crystal	symmetry	method	result	measured
orthorhombic thorium diselenide	#62	r²SCAN+rVV10	lowest zone-center optical phonon frequency 41 cm-1; top of the phonon spectrum at Γ with the LO–TO correction applied 231 cm-1; average frequency ω_avg of the polar lattice vibrations 99 cm-1	-
trigonal As₂Se₆SnTl₂	#147	HSE06	theoretical band gap E_g 1.06 eV	band gap 1.08 eV (powder, diffuse reflectance)